formula; symmetry; theory; result; experiment
hauerite (manganese disulphide); -; r2SCAN0; calculated least direct gap 3.62 eV; -
SrHI3O9; P21/c, no. 14; revPBE+D3; formation energy -0.85 eV/atom; -
thorium oxide selenide; P4/nmm, no. 129; optB86b-vdW; "lattice constant a 4.025 Å; lattice constant c 7.051 Å"; a = 4.018, c = 7.02 Å (single crystal, 100 K, single-crystal X-ray diffraction)
cubic scandium trifluoride; -; GGA-PBE; "elastic constant C33 232 GPa; elastic constant C44 18.7 GPa; elastic constant C66 18.7 GPa"; -